When Sn4Ge10SiC [P1] (-0.75% biaxial strain in the (001) plane) is calculated with DFT-HSE06, the computed VBM–CBM gap is 0.20 eV.

When BaGe₄O₉ (barium tetragermanate) [P321, trigonal] is calculated with DFT-PBEsol (remark: without LO-TO splitting), the top zone-centre optical mode is 867 cm⁻¹.

We ran DFT-r2SCAN on the calcium zinc oxide CaZn₇O₈ [P3m1, trigonal] and found that its conduction-band effective mass is 0.22 m_0.

We ran PET-MAD-S 1.6 (machine-learned potential) on ordered RbCuS₀.₅Te₀.₅ [Amm2, orthorhombic] (remark: without LO-TO splitting) and found that its top zone-centre optical mode is 401 cm⁻¹.

We ran vdW-DF2 on In4Al2P3Sb2As [R3] (-2.25% biaxial strain in the (10-10) plane, other dimensions held) and found that its strain energy is 10.25 meV per atom and its average of the two in-plane principal stresses (tension taken as positive) is -2.544 GPa.

When HfPtIn5 [P4/mmm] is calculated with vdW-DF-C09, the elastic stiffness coefficient c33 is 132.0 GPa, the elastic stiffness coefficient c44 is 20.63 GPa, the VRH Poisson's ratio is 0.377, the vL (polycrystal) is 3.457 km s⁻¹, the polycrystalline shear wave velocity is 1.536 km s⁻¹ and the elastic Debye temperature θD is 184.1 K.

We ran DFT-HSE06 on a sheet of GeSeTe (-0.5% biaxial strain in its plane) and found that its near-Fermi-level density of states (DOS, window half-width ≈ 0.2 eV) is 0.324 states/eV per atom, its strain energy is 1.470 meV per atom and its mean in-plane stress (σxx + σyy)/2 (negative in compression) is -0.512 N/m.

We ran MACE-MPA-0 (machine-learned potential) on intermetallic TiRuIr₂ [P4/mmm, tetragonal] and found that its lowest Γ-point phonon frequency excluding acoustic modes (imaginary reported as negative) is 111.2 cm⁻¹.

When the lanthanum tin telluride La₄SnTe₄ [C2/m, monoclinic] is calculated with DFT-PBEsol, the near-Fermi-level density of states (DOS, window half-width ≈ 0.2 eV) is 0.149 states/eV per atom.

We ran DFT-HSE06 on intermetallic Pd₃PtCu₄ [P4/mmm, tetragonal] (P4/mmm order with 50% unlike pairs) (remark: doubtful: it includes the strain energy of another functional's geometry) and found that its relative energy vs. Im3̄m ordering is 3.205 meV per atom.

We ran r²SCAN+rVV10 on PbBi₂Te₂Se₂ [P2/m, monoclinic] (-3% uniaxial strain along [100]) and found that its cell volume per atom is 31.8 A^3/atom.

We ran DFT (LDA) on Ga3Al3N4Sb2 [P3m1] (remark: doubtful: it includes the strain energy of another functional's geometry) and found that its enthalpy of formation is -0.71 eV atom⁻¹.

We ran MACE-MPA-0+D3(BJ) (machine-learned potential) on Li₂Ga₂SiS₆ [Cc, monoclinic] (remark: without LO-TO splitting) and found that its top zone-centre optical mode is 565 cm⁻¹.

We ran DFT-HSE06 on the yttrium indium ruthenium oxide YInRu₂O₇ [Imma, orthorhombic] (remark: not the ground state; doubtful) and found that its computed VBM–CBM gap is 0.91 eV.

When C₂P₂O₆S₂ [C2/c, monoclinic] (at 6 GPa) is calculated with r²SCAN+D4+SOC, the hole effective mass (harmonic mean over directions) is 0.949 m_0.

We ran DFT-PBEsol on Ga₆AlN₂As₅ [Cm, monoclinic] and found that its enthalpy of formation is -0.25 eV atom⁻¹.

We ran DFT-HSE06 on chalcopyrite copper aluminum diselenide [I4̄2d, tetragonal] (-1% uniaxial strain along [001]) and found that its avg. transverse strain εT is 0.410 %.

We ran r²SCAN+D3(BJ) on C₁₀H₁₀Cl₂CdN₆O₂ [P1̄, triclinic] (+1.2% biaxial strain in the (001) plane) (remark: doubtful) and found that its conduction-band effective mass is 4.13 m_0.

We ran DFT-PBEsol on the barium zirconium tin oxide Ba₂ZrSnO₆ [P4/mmm, tetragonal] (remark: without LO-TO splitting) and found that its top zone-centre optical mode is 714 cm⁻¹.

We ran DFT-HSE06 on MgAl2Se2Te2 [C2] and found that its compression modulus is 36 GPa.

When TiPdSi [Pnma] is calculated with DFT-HSE06, the compression modulus is 183 GPa.

We ran HSE06+D3 on Ga4Al4Se7S [P3m1] (at 4.5 GPa) and found that its computed smallest direct gap is 2.193 eV.

We ran r²SCAN+D3(BJ) on C₈H₁₂N₄ [P1̄, triclinic] (at 2 GPa) (remark: doubtful) and found that its relative volume change is -12.45 %.

When Fe₃B (triiron boride) [I4̄2m, tetragonal] is calculated with DFT-HSE06, the computed VBM–CBM gap is 0.00 eV.

When ScNbMnFe [P42/mmc] (+1.5% biaxial strain in the (001) plane) is calculated with DFT-PBEsol, the near-Fermi-level density of states (DOS, window half-width ≈ 0.2 eV) is 0.956 states/eV per atom, the spin polarisation near the Fermi level is -44.87 %, the largest local spin magnetic moment μ_spin is 0.447 Bohr magnetons, the strain energy is 6.763 meV per atom and the average of the two in-plane principal stresses (tension taken as positive) is 4.996 GPa.

When Ba3MnBi2O9 [P-3m1] is calculated with DFT-PBEsol, the near-Fermi-level density of states (DOS, window half-width ≈ 0.4 eV) is 0.117 states/eV per atom, the spin polarisation near the Fermi level is 21.95 %, the Hill-averaged shear modulus GH is 73.28 GPa, the VRH-averaged elastic modulus E is 186.1 GPa, the elastic stiffness coefficient c11 is 229.4 GPa and the elastic stiffness coefficient c12 is 86.89 GPa.

We ran DFT-r2SCAN on VO₂ (vanadium dioxide) [Pa3̄, cubic] and found that its magnetization M is 0.33 μB per atom.

We ran PBEsol+SOC on FeCo3Al4 [P4/mmm] and found that its computed VBM–CBM gap is 0.00 eV.

We ran r²SCAN+D3(BJ) on Li3PSe4 [Pmn21] (-1.6% biaxial strain in the (010) plane) and found that its computed smallest direct gap is 2.316 eV.

We ran DFT-PBEsol on intermetallic MnFe₂Co₄Ni₂ [P3m1, trigonal] (remark: doubtful) and found that its density is 9.204 g/cm3, its average distance from each atom to its closest neighbor is 2.435 Å, its a-axis lattice constant is 2.443 Å, its unit-cell edge length c is 18.14 Å and its mean distance between the nickel site and the 12 closest atoms is 2.457 Å.

When Sr3NiO [Pm-3m] is calculated with DFT-PBEsol, the cell volume per atom is 25.0 A^3/atom.

When LuRbO2 (R-3m) is measured, the volume is 15.98 Å³/atom (diffraction). When the lutetium rubidium oxide LuRbO₂ [R3̄m, rhombohedral] is calculated with DFT-r2SCAN, the cell volume per atom is 18.6 A^3/atom.